First-principles data

Experimentally, unstrained SiC (3-layer polytype, F-43m) has a highest zone-centre phonon of 795 cm⁻¹ (Raman). At the DFT (PBEsol) level, wurtzite SiC (uniaxial strain ∥ [1-100]: +1.6%) (remark: without LO-TO splitting) shows an ω_max(Γ) of 823 cm^-1.
According to DFT (PBEsol), InGa5P3Sb3 in #156 (at 2 GPa) (remark: without LO-TO splitting) has an ω_max(Γ) of 360 cm^-1.
In experiments on unstrained InSb (zinc blende, F-43m), the highest zone-centre phonon is 180 cm⁻¹ (Raman spectroscopy). At the SevenNet-0 (machine-learned potential) level, wurtzite InSb in #186 (shear strain of +1.5% between the [0001] and [1-100] directions) (remark: without LO-TO splitting) shows an ω_max(Γ) of 154 cm^-1.
At the r2SCAN meta-GGA level, La2MnCoSi6 in #38 (remark: without LO-TO splitting) shows an ω_max(Γ) of 389 cm^-1.
At the DFT (PBEsol) level, Au2AgCu in Cmmm (remark: without LO-TO splitting) shows an ω_max(Γ) of 206 cm^-1.
According to SevenNet-0 (machine-learned potential), H4CuO2Br2 in #12 (remark: not the ground state; without LO-TO splitting) has an ω_max(Γ) of 3376 cm^-1.
At the r2SCAN meta-GGA level, CaCuAs in #194 (remark: without LO-TO splitting) shows an ω_max(Γ) of 250 cm^-1.
According to DFT (PBEsol), MgCu2In2S5 in Cm (+4.5% biaxial strain in the (010) plane, other dimensions held) (remark: without LO-TO splitting) has an ω_max(Γ) of 323 cm^-1.